DFT results

* monoclinic W<sub>2</sub>Mo<sub>2</sub>S<sub>5</sub>Se<sub>3</sub> (Cm), In substitutional on Mo (next to 3 S and 3 Se), 1/4 substitution: B3LYP (remark: doubtful) theoretical largest energy gap near the Fermi level 0.637 eV, theoretical occupied-unoccupied gap 0.637 eV
* M-type LuTaO<sub>4</sub>, P substitutional on O (4-fold site), 6.25% P doping: DD-r2SCANH (remark: doubtful) theoretical largest energy gap near the Fermi level 2.446 eV
* antifluorite Mg<sub>2</sub>Ge, Cl substitutional on Ge, 1/16 substitution: DFT-HSE06 theoretical largest energy gap near the Fermi level 0.419 eV, theoretical occupied-unoccupied gap 0.000 eV; vs expt.: undoped Mg2Ge (CaF2 type, Fm-3m): band gap = 0.57 eV (indirect, optical)
* ZnCo2O4 (Fd-3m): DD-r2SCANH theoretical largest energy gap near the Fermi level 2.940 eV, theoretical occupied-unoccupied gap 2.940 eV; vs expt.: ZnCo2O4 (Fd-3m): optical gap = 2.26 eV (film, optical transmission)
* chalcopyrite ZnSnP2 (I-42d), Ni substituting for Sn, 1 in 10: DFT-HSE06 theoretical largest energy gap near the Fermi level 0.609 eV, total spin magnetic moment of the cell 2 μ_B, maximum atom-resolved spin moment 1.026 μ_B; vs expt.: undoped ZnSnP2 (I-42d): band gap = 1.66 eV
* rhombohedral lithium calcium magnesium chloride (Li<sub>2</sub>CaMgCl<sub>6</sub>) (R3), Sc substitutional on Ca, 1/4 substitution: DFT-HSE06 theoretical largest energy gap near the Fermi level 4.543 eV, theoretical occupied-unoccupied gap 2.143 eV, total spin magnetic moment of the cell 1 μ_B, maximum atom-resolved spin moment 0.702 μ_B
* CoC4N2H8O4 (C2/m), neutral C vacancy (3-fold site), 38-atom cell: HSE06+D3(BJ) theoretical largest energy gap near the Fermi level 3.447 eV, theoretical occupied-unoccupied gap 3.447 eV, total spin magnetic moment of the cell 6 μ_B, maximum atom-resolved spin moment 2.638 μ_B
* orthorhombic BaTiO<sub>3</sub>, Zr substitutional on Ti, 25% Zr doping: WC (remark: doubtful: the cells may differ in a second way, such as a distortion that only some of them made, so their differences needn't come from the stated change) theoretical largest energy gap near the Fermi level 2.665 eV, theoretical occupied-unoccupied gap 2.665 eV; vs expt.: undoped BaTiO3 (tetragonal perovskite): band gap = 3.2 eV (approximate value)
* rhombohedral NaAgC<sub>2</sub>N<sub>2</sub> (R-3m): DFT-HSE06 theoretical largest energy gap near the Fermi level 3.675 eV, theoretical occupied-unoccupied gap 3.675 eV
* Al3PAs2 (C2), neutral Al vacancy (site 3 of 3), 48-atom cell: r2SCAN+rVV10 theoretical largest energy gap near the Fermi level 1.228 eV, theoretical occupied-unoccupied gap 0.000 eV
* orthorhombic Ba<sub>5</sub>In<sub>4</sub>S<sub>7</sub>Te<sub>4</sub> (Imm2): DFT-HSE06 theoretical largest energy gap near the Fermi level 2.085 eV, theoretical occupied-unoccupied gap 2.085 eV; vs expt.: band gap = 2.13 eV (optical absorption edge)
* pyrite-type GeN<sub>2</sub>: DD-PBE0 theoretical largest energy gap near the Fermi level 3.732 eV, theoretical occupied-unoccupied gap 3.732 eV
* fergusonite YNbO<sub>4</sub>, Br substitutional on O (4-fold site), 1/16 substitution: PBEsol+SOC theoretical largest energy gap near the Fermi level 3.054 eV, theoretical occupied-unoccupied gap 0.189 eV; vs expt.: undoped YNbO4 (C2/c): band gap = 4.1 eV
* monoclinic potassium cadmium tin sulfide (K<sub>2</sub>CdSnS<sub>4</sub>) (C2): DFT-HSE06 theoretical largest energy gap near the Fermi level 3.017 eV, theoretical occupied-unoccupied gap 3.017 eV; vs expt.: K2CdSnS4 (monoclinic): band gap = 2.2 eV
* In2Sb4Se4Te5, sheet: DFT-PBEsol theoretical largest energy gap near the Fermi level 0.351 eV, theoretical occupied-unoccupied gap 0.351 eV
* cubic strontium aluminum niobium oxide (Sr<sub>2</sub>AlNbO<sub>6</sub>) (Fm-3m), As substitutional on Al, 1/4 substitution: DFT-HSE06 theoretical largest energy gap near the Fermi level 2.255 eV, theoretical occupied-unoccupied gap 2.255 eV
* monoclinic calcium chromium selenide (CaCr<sub>2</sub>Se<sub>4</sub>) (P2/m), vanadium substitutional on Cr (site 2 of 2), 1/8 substitution: evGW0@r2SCAN theoretical largest energy gap near the Fermi level 1.701 eV, theoretical occupied-unoccupied gap 1.701 eV
* monoclinic Pb<sub>7</sub>S<sub>4</sub>Se<sub>3</sub> (C2/m), neutral S vacancy (site 2 of 2), supercell of 42 atoms: r2SCAN+rVV10 theoretical largest energy gap near the Fermi level 0.368 eV, theoretical occupied-unoccupied gap 0.368 eV
* cubic magnesium nickel oxide (Mg<sub>6</sub>NiO<sub>8</sub>) (Fm-3m), neutral Mg interstitial, supercell of 30 atoms: DFT-r2SCAN theoretical largest energy gap near the Fermi level 2.241 eV, theoretical occupied-unoccupied gap 0.493 eV
* orthorhombic indium gallium aluminum arsenide (InGa<sub>2</sub>AlAs<sub>4</sub>) (Pmm2): DFT-HSE06 theoretical largest energy gap near the Fermi level 1.224 eV, theoretical occupied-unoccupied gap 1.224 eV
* monoclinic RaBiO<sub>2</sub>I (C2/c), S substitutional on O, 1/12 substitution: DFT-HSE06 theoretical largest energy gap near the Fermi level 3.761 eV, theoretical occupied-unoccupied gap 3.761 eV
* trigonal Sn<sub>3</sub>GeS<sub>3</sub>Se<sub>5</sub> (P3m1): ωB97X theoretical largest energy gap near the Fermi level 5.041 eV, theoretical occupied-unoccupied gap 5.041 eV
* monoclinic LiFeSiO<sub>4</sub> (Pc): RS-DDH theoretical largest energy gap near the Fermi level 5.409 eV, theoretical occupied-unoccupied gap 5.409 eV, maximum atom-resolved spin moment 4.025 μ_B
* paraelectric SbSI, P substitutional on Sb, 1/8 substitution: DD-r2SCANH theoretical largest energy gap near the Fermi level 2.399 eV, theoretical occupied-unoccupied gap 2.399 eV; vs expt.: undoped SbSI (paraelectric, Pnma): optical gap = 1.95 eV (300 K, optical absorption edge)
* Al4As3Sb (Cm): OFR2 theoretical largest energy gap near the Fermi level 1.271 eV, theoretical occupied-unoccupied gap 1.271 eV
* cinnabar-type CdTe, Ca substitutional on Cd, 8.33% Ca doping: HLE17 theoretical largest energy gap near the Fermi level 0.889 eV, theoretical occupied-unoccupied gap 0.889 eV; vs expt.: undoped CdTe (F-43m): band gap = 1.56 eV (0 K)
* tetragonal lithium thallium aluminum selenide (Li<sub>2</sub>TlAlSe<sub>4</sub>) (I-4), neutral Li vacancy (site 2 of 2), supercell of 32 atoms: HISS theoretical largest energy gap near the Fermi level 1.990 eV, theoretical occupied-unoccupied gap 0.000 eV, total spin magnetic moment of the cell 1 μ_B, maximum atom-resolved spin moment 0.166 μ_B
* cubic cesium potassium rhodium fluoride (Cs<sub>2</sub>KRhF<sub>6</sub>) (Fm-3m), Ba substitutional on K, 1/4 substitution: DFT-HSE06 theoretical largest energy gap near the Fermi level 3.080 eV, theoretical occupied-unoccupied gap 0.000 eV, total spin magnetic moment of the cell 1 μ_B, maximum atom-resolved spin moment 0.269 μ_B
* tetragonal PbTiO3 (P4mm), As substituting for Ti, 1 in 8: WC theoretical largest energy gap near the Fermi level 0.767 eV, theoretical occupied-unoccupied gap 0.241 eV
* tungsten molybdenum selenide (WMo<sub>2</sub>Se<sub>6</sub>), two-dimensional crystal: LAK theoretical largest energy gap near the Fermi level 1.750 eV, theoretical occupied-unoccupied gap 1.750 eV
* orthorhombic CaB<sub>2</sub>S<sub>4</sub> (Cccm): DFT-HSE06 theoretical largest energy gap near the Fermi level 3.278 eV, theoretical occupied-unoccupied gap 3.278 eV
* Ba3SiO5 (I4/mcm), Na substituting for Si, 1 in 4: r2SCAN+rVV10 theoretical largest energy gap near the Fermi level 3.481 eV, theoretical occupied-unoccupied gap 0.000 eV